crystal & space group & system & measured & theory & remark & result \\
\hline
LuInOSe2 & P4/nmm & - & - & DFT-HSE06 & - & calculated electronic band gap 1.43 eV \\
Mg2La3Zn & Cmmm & - & - & DFT-HSE06 & doubtful: it includes the strain energy of another functional's geometry & ΔHf -0.22 eV/atom \\
Ag2CoSnS4 (silver cobalt tin sulfide) & I-42m & +0.8% (100) biaxial strain & - & DFT-PBEsol & - & max. Γ phonon freq. (computed cell) 332.4 1/cm; maximum local spin moment 1.920 μ_B; energy difference ΔE with respect to the unstrained lattice 0.441 meV atom⁻¹; ⟨σ∥⟩ (tension positive) 0.404 GPa \\
La3YS6 (lanthanum yttrium sulfide) & P3m1 & -0.5% (11-20) biaxial strain & - & DFT-PBEsol & - & V/N 24.7 Å³/atom \\
Cu2CdSiSSe3 & Cm & -1.6% [100] uniaxial strain & - & DFT-HSE06 & - & calculated electronic band gap 1.72 eV \\
TlPbTeBr & R3m & - & - & DFT-PBEsol & - & V/N 34.6 Å³/atom \\
V-Mo-Cr compound V2MoCr & F-43m & - & - & DFT-r2SCAN & without LO-TO splitting & top zone-centre optical mode 311 1/cm \\
NaAlH4 & Cmcm & - & - & DFT-HSE06 & - & effective mass of electrons 0.85 m_e \\
Ga2TeSH2 & P1 & - & - & r2SCAN+D3(BJ) & - & V/N 21.3 Å³/atom \\
Sc-Zn-In compound Sc2ZnIn & Fm-3m & - & - & DFT-PBEsol & - & calculated electronic band gap 0.00 eV \\
Mg-Ti-Pt-Zn compound MgTiPtZn & F-43m & - & - & DFT-r2SCAN & - & electron-phonon resistivity at 300 K 64.4 micro-ohm cm \\
MgPd5Se (magnesium palladium selenide) & P4/mmm & - & - & LAK & - & ΔHf -0.40 eV/atom \\
CaPd2P2 (calcium palladium phosphide) & P4/mmm & - & - & DFT-HSE06 & - & bulk modulus B0 112 GPa \\
LaYTl2S4 & P2/m & - & - & DFT-PBEsol & - & effective mass of electrons 1.28 m_e \\
Ag-Ga compound Ag3Ga & P-6m2 & - & - & DFT-PBEsol & - & bulk modulus B0 109 GPa \\
AlGa3N2Sb2 & P3m1 & - & - & r2SCAN-L & - & ΔHf -0.07 eV/atom \\
BaZn2Ge2 (barium zinc germanide) & I4/mmm & - & - & DFT-PBEsol & - & calculated electronic band gap 0.00 eV \\
Hf-Pb compound Hf2Pb & Cmcm & - & - & MACE-MPA-0 (machine-learned potential) & - & lowest zone-center optical phonon frequency (negative if imaginary) 52.92 1/cm \\
Cu-Au-Ni-In compound CuAu2NiIn & P3m1 & in the CuAu2AgIn lattice & - & DFT-r2SCAN & - & mean density of states in a window of roughly ±0.2 eV centred on EF 0.588 states/eV per atom \\
Ta2Si3C4Ge & I-4m2 & -1.5% biaxial strain in the (110) plane & - & DFT-r2SCAN & without LO-TO splitting & top zone-centre optical mode 748 1/cm \\
MgHg4S4Se & R3m & +1.6% biaxial strain in the (0001) plane, other dimensions held & - & HISS & - & calculated smallest direct gap 1.136 eV; energy difference ΔE with respect to the unstrained lattice 5.730 meV atom⁻¹; ⟨σ∥⟩ (tension positive) 2.181 GPa \\
Sc2InYN4 & P2/m & - & - & DFT-r2SCAN & - & bulk modulus B0 191 GPa \\
ordered In0.8Ga0.2As & Imm2 & - & - & PET-OMAD-S+D3(BJ) (machine-learned potential) & - & lowest zone-center optical phonon frequency (negative if imaginary) 42.53 1/cm; average κL at room temperature 11.13 W m⁻¹ K⁻¹; average lattice thermal conductivity of the isotopically pure crystal at room temperature 11.15 W m⁻¹ K⁻¹ \\
Ca2InSbO6 & C2/m & - & Ca2InSbO6 (P21/c): band gap = 4.5 eV (powder, diffuse reflectance) & BLYP & - & calculated smallest direct gap 2.606 eV \\
NaHF & C2/m & - & - & DFT-r2SCAN & - & ΔHf -1.91 eV/atom \\
CaIn2Si2 (calcium indium silicide) & P-3m1 & - & - & SCAN & - & ΔHf -0.18 eV/atom \\
Ti-Nb-Ru compound Ti3NbRu & R3m & - & - & DFT-r2SCAN & - & V/N 16.1 Å³/atom \\
PdNi3Si2 (palladium nickel silicide) & P4mm & - & - & DFT-PBEsol & - & elastic modulus C33 370.0 GPa; elastic modulus C44 62.63 GPa; polarization-averaged intraband plasma energy 3.429 eV; Drude plasma frequency for light polarized in the basal plane 3.547 eV; unscreened plasma frequency along c 3.181 eV; directionally averaged resistivity–mean free path product 25.55 10⁻¹⁶ Ω m² \\
V2W3N5 (vanadium tungsten nitride) & P-6m2 & - & - & DFT-r2SCAN & - & calculated electronic band gap 0.00 eV \\
Ga5N2Sb3 & Imm2 & - & - & DFT-r2SCAN & - & mean density of states in a window of roughly ±0.2 eV centred on EF 0.215 states/eV per atom \\
GePb3C3Sn & Pmm2 & - & - & r2SCAN+rVV10 & - & ΔHf 1.09 eV/atom \\
ScAlO3 (scandium aluminate) & P2_1/m & +3% (100) biaxial strain, out-of-plane dimension fixed & - & SCAN0 & - & calculated electronic band gap 7.41 eV \\